DFT results

ordered AlP0.5As0.5 (P-4m2) (+3% biaxial strain in the (001) plane) was studied in DFT-PBEsol, where its average volume per atom equals 22.2 Å^3/atom.
Within DFT-PBEsol, α-tantalum hemicarbide (+1% uniaxial strain along [0001]) is found to have an average volume per atom of 13.7 Å^3/atom. In the lab, unstrained Ta2C (P-3m1) shows a volume of 13.77 Å³/atom (293 K, diffraction).
Within DFT-PBEsol, wurtzite indium(III) nitride (P63mc) (+3.6% uniaxial strain along [11-20]) is found to have an average volume per atom of 15.6 Å^3/atom. Experimentally, unstrained InN (P63mc) has a volume of 15.39 Å³/atom (diffraction).
Within DFT-PBEsol, Ga4PAsSb2 (I-42m) is found to have an average volume per atom of 24.8 Å^3/atom.
Within WC, potassium tetrabromopalladate (P4/mmm) (+1% uniaxial strain along [001]) is found to have an average volume per atom of 33.7 Å^3/atom. Experiment gives unstrained K2PdBr4 (P4/mmm) a volume of 33.79 Å³/atom (diffraction).
Within DFT-PBEsol, ordered BeSe0.5S0.5 (P-4m2) (1 + 1 superlattice) is found to have an average volume per atom of 15.5 Å^3/atom.
Within PBE+D3, ordered Ge0.5Si0.5C (P-6m2) (-2% uniaxial strain along [1-100]) is found to have an average volume per atom of 15.4 Å^3/atom.
Within PET-OMAD-S (machine-learned potential), B1 sodium hydride is found to have an average volume per atom of 13.8 Å^3/atom. In the lab, it shows a volume of 14.53 Å³/atom (diffraction).
Within PET-OMAD-S+D3(BJ) (machine-learned potential), InAl2P3 (Imm2) is found to have an average volume per atom of 21.4 Å^3/atom.
nickeline (NiAs) (P63/mmc) (+2% biaxial strain in the (0001) plane) was studied in DFT-PBEsol, where its average volume per atom equals 14.2 Å^3/atom. As measured, unstrained NiAs (P63/mmc) has a volume of 14.07 Å³/atom (diffraction).
cubic BaF2 (Fm-3m) was studied in WC, where its average volume per atom equals 19.6 Å^3/atom. Experimentally, it has a volume of 19.86 Å³/atom (diffraction).
Within EAM (force field), Au2CuAl (I-4m2) (remark: doubtful: it relaxed to a cell whose proportions differ from the given one's by over 8%) is found to have an average volume per atom of 15.7 Å^3/atom.